{"formula": "NbRh7", "sg": "Fm-3m", "case": "neutral C interstitial, 32-atom cell", "xc": "DFT-PBEsol", "density of states within about 0.4 eV of the Fermi energy [states/eV per atom]": 1.012}
{"formula": "rhombohedral Nb7Pt", "sg": "R-3m, No. 166", "case": "neutral Nb monovacancy (site 2 of 3), supercell of 32 atoms", "xc": "HSE03", "density of states within about 0.4 eV of the Fermi energy [states/eV per atom]": 0.741}
{"formula": "monoclinic HfGeN2O", "sg": "Cm, No. 8", "case": "S at the N position (next to 2 Ge and 1 Hf), 1 in every 14 substituted", "xc": "DFT-PBEsol", "remark": "doubtful", "energy of substitution [eV]": 0.76}
{"formula": "CoVO4", "sg": "C2/m", "xc": "HISS", "calculated smallest valence-to-conduction band gap at the same k-point [eV]": 4.083, "hole conductivity effective mass (directional harmonic mean) [m₀]": 3.282}
{"formula": "monoclinic Sr2PbSnO6", "sg": "P2_1/c, No. 14", "case": "neutral Sn monovacancy, supercell of 40 atoms", "xc": "DFT (r2SCAN)", "average outward breathing displacement of the defect's nearest neighbours [Å]": 0.057, "maximum host-atom displacement [Å]": 0.632}
{"formula": "PdZn3", "sg": "I4/mmm", "case": "(100) surface, 7.5 Å film", "xc": "DFT (r2SCAN)", "density of states within about 0.2 eV of the Fermi energy [states/eV per atom]": 0.341}
{"formula": "orthorhombic Ca3Al2Si2 (010)", "sg": "Immm, No. 71", "case": "8.9 Å thick", "xc": "DFT (LDA)", "remark": "doubtful", "density of states within about 0.2 eV of the Fermi energy [states/eV per atom]": 0.562}
{"formula": "rutile (TiO2)", "case": "(110)-oriented surface, 6.5 Å thick", "xc": "SCAN", "remark": "doubtful: it includes the strain energy of another functional's geometry", "surface energy γ [J/m2]": 0.59, "measured": "TiO2 (rutile, P42/mnm): mean surface energy 2.2 J/m² (anhydrous surface)"}
{"formula": "tetragonal KLiZnTe2", "sg": "I-4m2, No. 119", "xc": "DFT-PBEsol", "lowest optical phonon frequency at Γ (imaginary shown as negative) [1/cm]": 69.90}
{"formula": "monoclinic Ba2MgB2S6 (100)", "sg": "C2/m, No. 12", "case": "9.9 Å thick", "xc": "rSCAN", "electron affinity (EA) [eV]": 2.34}
{"formula": "hexagonal TaFeGe (10-10)", "sg": "P-62m, No. 189", "case": "16.1 Å thick", "xc": "DFT (r2SCAN)", "remark": "doubtful", "E_vac − EF [eV]": 4.19}
{"formula": "tetragonal Sc4FeAl3 (110)", "sg": "P4/mmm, No. 123", "case": "11.3 Å thick", "xc": "DFT (LDA)", "remark": "doubtful: it includes the strain energy of another functional's geometry", "surface energy γ [J/m2]": 1.75}
{"formula": "CoSn2", "sg": "I4/mcm", "xc": "DFT (r2SCAN)", "V/N [Å³/atom]": 18.0, "measured": "volume 18.42 Å³/atom (diffraction)"}
{"formula": "rhombohedral ordered Hg0.75Zn0.25S0.25Te0.75", "sg": "R3m, No. 160", "case": "Li at the Zn position, 1 in every 4 substituted", "xc": "PET-OMat-S (machine-learned potential)", "energy of substitution [eV]": -0.61}
{"formula": "trigonal IrNi3Cu2", "sg": "P-3m1, No. 164", "xc": "DFT (r2SCAN)", "density of states within about 0.4 eV of the Fermi energy [states/eV per atom]": 0.990, "spin polarization ratio near the Fermi energy [%]": -43.90}
{"formula": "Rh4Co5", "sg": "I4/mmm", "case": "Zn substituting for Co (next to 8 Co and 4 Rh), 1 in 15", "xc": "PET-OMat-S (machine-learned potential)", "energy of substitution [eV]": -0.26}
{"formula": "CoPtSe4", "case": "atomically thin sheet", "xc": "DFT (r2SCAN)", "E_vac − EF [eV]": 5.79}
{"formula": "monoclinic Y6InTe5", "sg": "C2/m, No. 12", "case": "neutral Te monovacancy (site 1 of 3), vs. pure elements, 36 atoms/cell", "xc": "DFT (r2SCAN)", "formation enthalpy [eV]": 4.07}
{"formula": "orthorhombic BaVN3 (100)", "sg": "Cmcm, No. 63", "case": "8.5 Å thick", "xc": "DFT-PBEsol", "remark": "doubtful: the cells may differ in a second way, such as a distortion that only some of them made, so their differences needn't come from the stated change", "E_vac − EF [eV]": 3.55}
{"formula": "monoclinic RhMnSe4", "sg": "P2/m, No. 10", "xc": "r2SCAN+rVV10", "calculated band gap [eV]": 0.00}
{"formula": "MoNiP", "sg": "Pnma", "xc": "DFT (r2SCAN)", "V/N [Å³/atom]": 12.1, "measured": "MoNiP (P-62m): volume 12.24 Å³/atom (diffraction)"}
{"formula": "tetragonal Ti4MnCu", "sg": "P4/mmm, No. 123", "case": "neutral Cu on the Mn site, supercell of 24 atoms", "xc": "DFT (r2SCAN)", "remark": "doubtful: a missing or small moment may come from starting with too little spin, or none", "density of states within about 0.4 eV of the Fermi energy [states/eV per atom]": 1.045}
{"formula": "Ga2AlN3", "sg": "Pm", "xc": "EV93", "calculated largest gap near EF [eV]": 2.672, "calculated HOMO-LUMO gap [eV]": 2.672, "measured": "Ga2AlN3 (alloy, P63mc): band gap 4.09 eV (film, photoluminescence peak)"}
{"formula": "CoAlCl6", "case": "atomically thin sheet", "xc": "HISS", "electron affinity (EA) [eV]": 4.90}
{"formula": "cubic YScAgIn", "sg": "F-43m, No. 216", "case": "neutral Ag on the In site, supercell of 32 atoms", "xc": "hybrid DFT (HSE06)", "density of states within about 0.4 eV of the Fermi energy [states/eV per atom]": 0.521}
{"formula": "TlCdCrCl6", "sg": "P312", "case": "neutral Cl interstitial, 27-atom cell", "xc": "r2SCAN+rVV10", "total spin magnetic moment of the cell [Bohr magnetons]": 8, "maximum site-projected spin moment [Bohr magnetons]": 2.768}
{"formula": "tetragonal Hf2Ti2CN3", "sg": "P4/mmm, No. 123", "case": "O at the C position, 1 in every 4 substituted", "xc": "DFT (LDA)", "density of states within about 0.4 eV of the Fermi energy [states/eV per atom]": 0.371}
{"formula": "trigonal ordered HfS0.75SeTe0.25", "sg": "P3m1, No. 156", "case": "Zr at the Hf position (site 2 of 4), dopant: Zr, 25%", "xc": "optB88-vdW", "density of states within about 0.4 eV of the Fermi energy [states/eV per atom]": 0.211}
{"formula": "TaWN", "sg": "P3m1", "case": "neutral Ta vacancy, 27-atom cell", "xc": "DFT (r2SCAN)", "average outward breathing displacement of the defect's nearest neighbours [Å]": -0.104, "maximum host-atom displacement [Å]": 0.141}
{"formula": "tetragonal CrPt6In", "sg": "P4/mmm, No. 123", "xc": "DFT (r2SCAN)", "lattice constant a [Å]": 3.957, "c lattice constant [Å]": 7.916}
{"formula": "Pt7AlGe2", "sg": "I4/mmm", "case": "Sb substituting for Ge, 1 in 6", "xc": "r2SCAN+SOC", "remark": "doubtful: it includes the strain energy of another functional's geometry", "energy of substitution [eV]": 0.46}
{"formula": "monoclinic ordered In0.5Al0.5Sb", "sg": "Cm, No. 8", "xc": "r2SCAN+D3(BJ)", "calculated band gap [eV]": 0.00}